Q: What does GW (G0W0@HSE06) give for monoclinic Al$_4$GaNPAs$_3$ (space group Cm)?
A: The calculated band gap E$_g$ is 1.68 eV.

Task: estimate the hybrid DFT (HSE06) result for monoclinic Co$_2$NiAl$_3$ (space group C2/m) (-3% (001) biaxial strain).
Answer: calculated band gap E$_g$ 0.00 eV

Q: What does DFT (LDA) give for monoclinic InSbTe$_2$ (space group Cm)?
A: The calculated band gap E$_g$ is 0.00 eV.

Q: What does DD-PBE0 give for K3Cu3P2 (space group R-3m) (at 4 GPa)?
A: The calculated band gap E$_g$ is 2.00 eV.

Task: estimate the DFT (r2SCAN) result for cubic Rb$_2$PbZnF$_6$ (space group Fm$\bar{3}$m).
Answer: calculated band gap E$_g$ 4.47 eV

Q: What does r2SCAN+D3(BJ) give for Cu2MoBr6 (space group R-3) (-1.2% biaxial strain in the (0001) plane)?
A: The calculated band gap E$_g$ is 0.00 eV.

Q: What does HISS give for LaCu2B2C (space group I4/mmm)?
A: The calculated band gap E$_g$ is 0.00 eV.

Q: What does HISS give for rhombohedral Hf$_2$GaC (space group R$\bar{3}$m) (+0.75% uniaxial strain parallel to [11$\bar{2}$0])?
A: The calculated band gap E$_g$ is 0.00 eV.

Task: estimate the HISS result for tetragonal TaGeSi (space group I4mm).
Answer: calculated band gap E$_g$ 0.00 eV
Experiment gives TaGeSi (phase not stated) a band gap of 0 eV (metallic, no gap).

Q: What does evGW0@r2SCAN give for orthorhombic BaSrCaF$_6$ (space group Imm2)?
A: The calculated band gap E$_g$ is 10.47 eV.

Q: What does HSE12 give for Ti4Ta4CrMo (space group P-1)?
A: The calculated band gap E$_g$ is 0.00 eV.

Q: What does hybrid DFT (HSE06) give for HfTiNbGa (space group Cmm2)?
A: The calculated band gap E$_g$ is 0.00 eV.

Task: estimate the r2SCAN-L result for L12 ZrRh$_3$ (+1.2% (111) biaxial strain).
Answer: calculated band gap E$_g$ 0.00 eV

Task: estimate the DD-r2SCANH result for orthorhombic Na$_2$BrCl (space group Cmmm).
Answer: calculated band gap E$_g$ 8.13 eV

Q: What does DD-RSH-CAM+SOC give for monoclinic ZnBiS$_2$Cl (space group C2/m)?
A: The calculated band gap E$_g$ is 2.68 eV.

Q: What does HSE06+D3(BJ) give for monoclinic BiSAt (space group P2$_1$/m) (+1.5% uniaxial strain parallel to [100])?
A: The calculated band gap E$_g$ is 1.77 eV.

Task: estimate the hybrid DFT (HSE06) result for triclinic GeO$_2$ (space group P1).
Answer: calculated band gap E$_g$ 5.64 eV
In experiments on GeO2 (rutile, P42/mnm), the band gap is 4.6 eV.

Task: estimate the SCAN0 result for rhombohedral Cd$_2$Zn$_4$S$_5$Se (space group R3m).
Answer: calculated band gap E$_g$ 3.29 eV

Task: estimate the LDA (VWN) result for InGaAl2N4 (indium gallium aluminum nitride) (space group R-3m, no. 166) ((0001)-plane biaxial strain: +2%).
Answer: calculated band gap E$_g$ 1.63 eV

Q: What does MS2 give for cubic Ca$_2$PdAu (space group Fm$\bar{3}$m) (+1% biaxial (110) strain at constant perpendicular cell length)?
A: The calculated band gap E$_g$ is 0.00 eV.

Task: estimate the DFT (LDA) result for monoclinic CsKAs$_2$O$_4$ (space group C2).
Answer: calculated band gap E$_g$ 2.70 eV

Task: estimate the vdW-DF-C09 result for tetragonal Cs$_4$Na$_4$PoTe$_3$ (space group I4mm).
Answer: calculated band gap E$_g$ 1.89 eV

Task: estimate the optB88-vdW result for tetragonal MoNi$_4$ (space group I4/m).
Answer: calculated band gap E$_g$ 0.00 eV
As measured, it has a band gap of 0 eV (metallic, no gap).

Q: What does HISS give for monoclinic LuScAl$_4$S$_8$ (space group C2/m)?
A: The calculated band gap E$_g$ is 0.00 eV.

Task: estimate the r2SCAN+D3(BJ) result for monoclinic Si$_2$STe$_3$ (space group Cm).
Answer: calculated band gap E$_g$ 0.92 eV

Q: What does HISS give for tetragonal ZnGaAlS$_4$ (space group I$\bar{4}$)?
A: The calculated band gap E$_g$ is 4.65 eV.

Task: estimate the HISS result for Sc3InGa2N6 (space group P3m1) (on the lattice of Sc3InAl2N6).
Answer: calculated band gap E$_g$ 2.17 eV

Q: What does DFT (r2SCAN) give for orthorhombic LuCu$_4$Ga (space group Cmmm)?
A: The calculated band gap E$_g$ is 0.00 eV.

Task: estimate the rSCAN result for Cs2NaP (space group P63/mmc).
Answer: calculated band gap E$_g$ 0.65 eV

Task: estimate the HSE03 result for orthorhombic Sn$_3$Si$_6$C (space group Imm2) (under 4 GPa).
Answer: calculated band gap E$_g$ 0.00 eV

Q: What does r2SCAN50 give for RbAg3Se2 (space group P-3m1)?
A: The calculated band gap E$_g$ is 4.83 eV.

Task: estimate the DD-PBE0 result for InAlBP3 (space group Cm) (-1.2% uniaxial strain along [010]).
Answer: calculated band gap E$_g$ 1.03 eV